Formula	Symmetry	Case	Method	Remark	Result	measured
β-Al2TiO5	Cmcm	+1.2% uniaxial strain along [010]	rigid-ion Morse (force field)	doubtful: it relaxed to a cell whose proportions differ from the given one's by over 8%	cell volume per atom 10.3 Å^3/atom	-
SnHf2SiO8	C2/m	-	PBEsol	doubtful: two programs disagree under PBEsol	bulk modulus K 222 GPa	-
rhombohedral Sb2Te3	R-3m	[1-100], [11-20] shear strain component = +3.6%	r²SCAN+D3(BJ)	without LO-TO splitting	highest phonon wavenumber at q = 0 (without LO–TO splitting) 173 cm⁻¹	unstrained Sb2Te3 (rhombohedral, R-3m): highest zone-centre phonon 165 cm⁻¹ (Raman spectroscopy)
Co4Al3Ge	P4/mmm	-	optB86b-vdW	-	net magnetization 0.16 μB/atom	-
YMo2B6	P6/mmm	-	r²SCAN+rVV10	-	formation energy from the elements -0.43 eV per atom	-
Na3BiS4	I-43m	-	r²SCAN-L	-	cell volume per atom 23.1 Å^3/atom	-
Hf2Zr3Rh	R-3m	-	r²SCAN	-	crystal density 9.513 g/cm^3; average nearest-neighbor distance ⟨d_NN⟩ 2.794 Å; a-axis length 5.980 Å; lattice constant c 12.40 Å; average nearest-neighbor distance at the 12-coordinate Zr site 3.086 Å	-
Sn3S2Se4	P3m1	-	r²SCAN+D3(BJ)	-	CBM effective mass 0.37 m_e	-
Ag3NbSe4	P-43m	-	optB88-vdW	-	formation energy from the elements -0.36 eV per atom	-
GePbSi2C3Sn	Cm	-	PBEsol	without LO-TO splitting	highest phonon wavenumber at q = 0 (without LO–TO splitting) 732 cm⁻¹	-
BaCd2AgZn	I4mm	-	SevenNet-l3i5 (machine-learned potential)	without LO-TO splitting	highest phonon wavenumber at q = 0 (without LO–TO splitting) 140 cm⁻¹	-
Ba2MgCdAu4Zn2	C222	-	vdW-DF	-	formation energy from the elements -0.64 eV per atom	-